Calculated properties

Hf substituting for V in ScVO4 [Cmcm] (1 in 6) was studied in DSH, where its computed largest Eg near the Fermi energy equals 3.512 eV, its computed E_LUMO − E_HOMO equals 1.245 eV, its total magnetic moment per cell equals 1 μB and its maximum site-projected spin moment equals 0.460 μB. In the lab, undoped ScVO4 (I41/amd) shows an optical gap of 3.49 eV (77 K, lowest band of the luminescence excitation spectrum).
Within PET-MAD-S 1.6 (machine-learned potential), triclinic BaSr3Sn2Te6 [P1, no. 1] is found to have a bulk elastic modulus of 30 GPa.
Within PBEsol, Na5HCl4 [I4/mmm] is found to have a hole conductivity effective mass (directional harmonic mean) of 2.858 mₑ, a Hill-averaged shear modulus GH of 15.44 GPa, an aggregate Young's modulus Y (VRH) of 38.41 GPa, an elastic stiffness constant C11 of 44.58 GPa and an elastic stiffness constant C12 of 19.52 GPa.
The (101) surface of Nb8Ru [I4/mmm] (6.1 Å film) was studied in PBEsol, where its WF equals 3.7 eV.
Within mBEEF, Te substituting for Sb in Ga4N2AsSb [P-4m2] (1 in 4) (remark: doubtful: it includes the strain energy of another functional's geometry) is found to have a substitution energy of -0.2 eV.
Within HSE06, a neutral Sn interstitial in orthorhombic La5Ir2Sn [Fmmm, no. 69] (32-atom cell) is found to have a DOS near EF (about ±0.4 eV) of 0.662 states/eV per atom.
A neutral Cs vacancy defect in monoclinic Cs2BaSn2S4 [C2/m, no. 12] (27-atom cell) was studied in HSE06 (remark: doubtful: the k-mesh, or the interpolation on it, may be too coarse), where its computed largest Eg near the Fermi energy equals 1.167 eV.
M-YTaO4 [C2/c] was studied in PBEsol, where its volume per atom equals 12 Å³/atom. In experiments on YTaO4 (P2/c), the volume is 12.21 Å³/atom (diffraction).
Within HISS, a (010)-oriented monoclinic La2S3 surface [C2/m, no. 12] (18.9 Å film) is found to have a valence band maximum below the vacuum level of 5.9 eV.
A neutral Nb-on-Zr antisite defect (site 1 of 3) in trigonal Zr3NbAl2C2 [P3m1, no. 156] (32-atom cell) was studied in r2SCAN, where its DOS near EF (about ±0.4 eV) equals 0.364 states/eV per atom.
A neutral Cu-on-Te antisite defect (next to 1 Cu, 1 Hg and 2 In) in monoclinic CuHgInTe3 [Cm, no. 8] (36-atom cell, from the pure elements) was studied in PBEsol (remark: doubtful), where its formation energy equals 2.5 eV.
Within PET-MAD-S 1.6 (machine-learned potential), a neutral Pt-on-Ge antisite defect (site 2 of 3) in tetragonal MgY2Pt3Ge4 [P-4m2, no. 115] (30-atom cell, from the pure elements) is found to have a formation energy of 0.1 eV.
Within rigid-ion Morse (force field), ScAlO3 [P21/m] is found to have a volume per atom of 12 Å³/atom. In the lab, ScAlO3 (Pnma) shows a volume of 9.30 Å³/atom (diffraction).
A neutral N vacancy defect in orthorhombic LaHfNO2 [I2_12_12_1, no. 24] (30-atom cell) was studied in PBEsol (remark: doubtful: the moment doesn't fit the electron count, so bands are partly filled on this k-mesh), where its computed largest Eg near the Fermi energy equals 1.339 eV and its computed E_LUMO − E_HOMO equals 0.000 eV. When undoped LaHfNO2 (Pnma) is measured, the band gap is 3.35 eV.
Within HSE06, a (001)-oriented monoclinic ZrTiO4 surface [C2/m, no. 12] (7.2 Å film) is found to have a computed VBM–CBM gap of 4.5 eV. Experiment gives bulk ZrTiO4 (alloy, Pbcn) a band gap of 3.65 eV (diffuse reflectance at room temperature).
Within OFR2, rhombohedral Co3GaAl3 [R-3m, no. 166] is found to have a DOS near EF (about ±0.4 eV) of 0.465 states/eV per atom, a spin polarisation in the vicinity of the Fermi level of 18.46 % and a maximum site-projected spin moment of 0.319 μB.
Within rVV10, P-site Au (site 4 of 4) in black ZnP2 (1 in 16) (remark: doubtful: it includes the strain energy of another functional's geometry) is found to have a substitution energy of 1.5 eV.
Within DD-RSH-CAM, Ag substituting for Zn (site 4 of 6) in MgZn3S2Se2 [P3m1] (1 in 18) is found to have a computed largest Eg near the Fermi energy of 2.330 eV and a computed E_LUMO − E_HOMO of 0.000 eV.
The (10-10) surface of CaMgIn [P-62m] (6.9 Å film) was studied in PBEsol, where its WF equals 3.1 eV.
Zn substituting for Ni in ScNi2 [Fd-3m] (25% Zn) was studied in SCAN, where its DOS near EF (about ±0.4 eV) equals 0.624 states/eV per atom.
Within HSE06, Po-site I in tetragonal ThOPo [P4/nmm, no. 129] (1 in 8) (remark: doubtful: it includes the strain energy of another functional's geometry) is found to have a substitution energy of 0.4 eV.
Within r2SCAN+D3(BJ)-ATM, a (001)-oriented monoclinic BaTiO3 surface [C2/c, no. 15] (8.9 Å film) is found to have an E_vac − E_CBM of 1.5 eV. In the lab, BaTiO3 (phase not stated) shows an electron affinity of 3.82 eV (conduction band minimum relative to vacuum).
Bi substituting for Sn (12-fold site) in Pt5Sn2 [P4/mmm] (25% Bi) was studied in rev-vdW-DF2, where its DOS near EF (about ±0.4 eV) equals 0.380 states/eV per atom.
Within PBEsol, a neutral vanadium vacancy defect (next to 8 V) in cubic V7Ru [Im-3m, no. 229] (32-atom cell) is found to have a DOS near EF (about ±0.4 eV) of 1.214 states/eV per atom.